Computed values

compound & symmetry & system & theory & remark & result & expt. \\
\hline
L12 Pd$_3$Au & - & - & GGA-PBEsol & - & bulk elastic modulus 192 GPa & - \\
BiSbS$_3$ & P2$_1$/m & 2D form, 3-layer slab & PBE+D3(BJ) & - & electron affinity χ 5.18 eV & - \\
Tl$_4$H$_3$F & - & 2D form & revPBE & doubtful & electron affinity χ 3.21 eV & - \\
(11-20) Hg$_2$SSe surface & P3m1 & 6.4 Å thick film & GGA-PBE & - & ionization potential (IP) 5.64 eV & - \\
ferroelectric LiNbO3 & R3c & (11-20) surface, 10.3 Å film & HSE06@PBE & - & calculated bandgap energy 5.06 eV & bulk LiNbO3 (trigonal, R3c): band gap 4.2 eV (single crystal) \\
β-Si3N4 & P63/m & (0001) surface, 5.8 Å film & PBE0@PBE & - & calculated bandgap energy 4.47 eV & bulk Si3N4 (amorphous): band gap 5.0 eV (stoichiometric) \\
rock-salt LaSe & - & - & GGA-PBE & - & a-axis length 6.106 Å; volumetric mass density 6.356 g/cm3; mean nearest-neighbour distance 3.053 Å; minimum interatomic distance 3.053 Å & a = 6.063 Å (X-ray diffraction) \\
Bi2GaAlO6 & R3 & Sn substituting for Bi (site 1 of 2), 1 in 8 & optB88-vdW & - & total spin moment m$_s$ of the cell 1 μ_B; maximum local spin moment 0.366 μ_B & - \\
TiO$_2$ & P4$_2$/nmc & - & HSE06 hybrid DFT & - & calculated bandgap energy 4.02 eV & TiO2 (phase not stated): band gap 3.0 eV (bulk) \\
α-Zr & - & Hf$_{Zr}$, 6.25% Hf substitution & r2SCAN meta-GGA & - & a-axis length 3.239 Å; c 5.155 Å; average distance from the impurity site to the 12 nearest atoms 3.202 Å; relative change in volume per atom -0.346 % & - \\
MnNiAlSi & F-43m & - & GGA-PBEsol & - & total magnetic moment per atom 0.08 Bohr magnetons per atom & - \\
argutite (GeO$_2$) & - & (001) face, 5.8 Å thick film & DFT-LDA & - & E$_{surf}$ 1.59 J/m^2 & - \\
(11-20) BAlAsSb surface & R3m & 3.9 Å thick film & r2SCAN meta-GGA & doubtful: it includes the strain energy of another functional's geometry & E$_{surf}$ 0.68 J/m^2 & - \\
Na$_2$TaNbO$_6$ & P4/m & - & DFT-LDA & - & calculated bandgap energy 1.86 eV & - \\
α-quartz SiO2 & P3221 & (0001) surface, 5.4 Å film & PW91 & - & ionization potential (IP) 8.05 eV & SiO2 (amorphous): ionisation energy 9.4 eV \\
(110) cubic BN surface & - & 7.7 Å thick film & revTPSS & - & electron affinity χ 4.13 eV & BN (cubic, F-43m): electron affinity -0.3 eV \\
Cs$_2$CrFeCl$_6$ & C2/m & - & vdW-DF & - & maximum local spin moment 3.357 μ_B & - \\
SnO & Pmn2$_1$ & 2D form, 2-layer slab & DFT-LDA & - & ionization potential (IP) 5.47 eV & SnO (P4/nmm): ionisation energy 4.65 eV (film, p-type, measured in air, photoelectron spectroscopy in air) \\
wurtzite InP & P63mc & (11-20) surface, 14.7 Å film & GGA-PBE & - & ionization potential (IP) 5.22 eV & InP (F-43m): ionisation energy 5.7 eV (photoemission threshold) \\
L10 NiCu & P4/mmm & (110) surface, 3.5 Å film & GGA-PBEsol & - & mean nearest-neighbour distance 2.389 Å; film thickness t from the outermost nuclear positions 1.769 Å; minimum interatomic distance 2.346 Å & - \\
(11-20) CoAgAl surface & P3m1 & 7.0 Å thick film & GGA-PBEsol & doubtful: it includes the strain energy of another functional's geometry & E$_{surf}$ 1.56 J/m^2 & - \\
SiGe & P1 & - & HSE06@PBE & - & calculated widest band gap in the vicinity of the Fermi level 1.067 eV; calculated energy separation between the highest filled and lowest empty states 1.067 eV & Si0.5Ge0.5 (alloy, amorphous): optical gap 1.45 eV (film, hydrogenated a-Si,Ge:H, about 50 at.% Ge, glow discharge, Tauc plot) \\
(110) Si$_2$SnGe surface & P4/mmm & 5.4 Å thick film & PET-OMAD-S (machine-learned potential) & - & E$_{surf}$ 0.39 J/m^2 & - \\
Ta2Te3S & - & sheet & GGA-PBEsol & - & work function Φ 5.03 eV & - \\
(100) body-centered tetragonal ZnO surface & - & 11.1 Å thick film & DFT-LDA & - & mean nearest-neighbour distance 1.880 Å; film thickness t from the outermost nuclear positions 8.776 Å; minimum interatomic distance 1.826 Å & - \\
WC-type TaN & - & - & r2SCAN meta-GGA & doubtful: it includes the strain energy of another functional's geometry & enthalpy of formation -1.35 eV atom⁻¹ & TaN (hexagonal): formation enthalpy -251 kJ/mol (298 K) \\
TiRu & R-3m & - & GGA-PBEsol & - & volumetric mass density 8.764 g/cm3; mean nearest-neighbour distance 2.636 Å; mean Ti–neighbor distance (8 nearest neighbors) 2.637 Å & - \\
BaSrO$_2$ & - & slab cut parallel to the (11-20) plane, ~8 Å slab cut parallel to {110} of the cubic parent structure, with Ca occupying the outermost Ba sites & HSE06@PBE & - & electron affinity χ 1.30 eV & - \\
ScInGaN$_3$ & P3m1 & Al$_{Ga}$, 1 of 4 replaced & HSE06 hybrid DFT & - & calculated widest band gap in the vicinity of the Fermi level 2.943 eV; calculated energy separation between the highest filled and lowest empty states 2.943 eV & - \\
SnSSe & C2/m & sheet, 3 layers & PBE+D3(BJ) & - & ionization potential (IP) 6.14 eV & - \\
BiInSe$_3$ & R3m & 2D form, 3-layer slab & PBEsol+D3(BJ) & doubtful & ionization potential (IP) 6.01 eV & - \\
Ga4P3As & P3m1 & Ge substituting for As, 1 in 4 & HSE06 hybrid DFT & - & calculated widest band gap in the vicinity of the Fermi level 1.146 eV; calculated energy separation between the highest filled and lowest empty states 0.000 eV & GaP0.75As0.25 (alloy, F-43m): band gap 2.12 eV (300 K, indirect, single-crystal epitaxial film, optical measurement) \\